[BEEF-vdW] ScS (P63/mmc), (11-20) surface, 9.0 Å film: WF = 3.19 eV
[MEAM (force field)] Fe2Al (P-3m1, no. 164), (0001) face, t_film = 10.2 Å: surface energy γ = 1.89 J m⁻²
[SevenNet-0 (machine-learned potential)] Ir5RhSn8 (P1, no. 1): vt (polycrystal) = 1.555 km/s, θD from the mean sound velocity = 191.2 K
[HSE06] RuPdGa2 (P4/mmm, no. 123) (remark: doubtful: it includes the strain energy of another functional's geometry): E_f = -0.69 eV atom⁻¹
[r²SCAN] juangodoyite Na2CuC2O6 (P21/c), Pb substituting for Na, 1 in 8: total spin moment per cell = 3 μ_B, maximum local spin moment = 0.619 μ_B
[HSE06] ordered CdGeAs1.5P0.5 (C2, no. 5): calculated energy band gap = 0.76 eV
[PBEsol] YbCo2Si2 (Fmmm, no. 69): average volume per atom = 14.0 Å³/atom
[HSE06] Cd3STe2 (P3m1, no. 156), (11-20) face, t_film = 8.9 Å: VBM depth below vacuum = 5.98 eV
[TM] Nb7Rh (R-3m, no. 166): DOS within ~0.4 eV of EF = 0.914 states/eV per atom
[PBEsol] V7Cr (I4/mmm, no. 139), (100) face, t_film = 6.2 Å: surface energy γ = 2.83 J m⁻²
[SCAN+rVV10] NaLiZnO2 (C2/m, no. 12), (100) face, t_film = 15.8 Å: VBM depth below vacuum = 4.20 eV
[B1WC] ordered Mg0.25Cd0.75Te (Amm2, no. 38), Bi replacing Cd (BiCd) (site 1 of 2), 8.33% Bi substitution: calculated largest energy gap near the Fermi level = 0.955 eV, calculated highest occupied to lowest unoccupied eigenvalue gap = 0.493 eV, total spin moment per cell = 0.997 μ_B, maximum local spin moment = 0.302 μ_B
[rev-vdW-DF2] Tl4ZrSe4 (C2/m): average volume per atom = 29.0 Å³/atom [measured: Tl4ZrSe4 (P-1): volume = 28.50 Å³/atom (296 K, diffraction)]
[SG4] HfTiTe4 (P2/m), Lu substituting for Hf, 1 in 4: DOS within ~0.4 eV of EF = 0.392 states/eV per atom
[r²SCAN] CsMgBi (P4/nmm): E_f = -0.63 eV atom⁻¹
[r²SCAN] ZrTa4C5 (I4/mmm, no. 139), (001) face, t_film = 11.2 Å: surface energy γ = 1.80 J m⁻²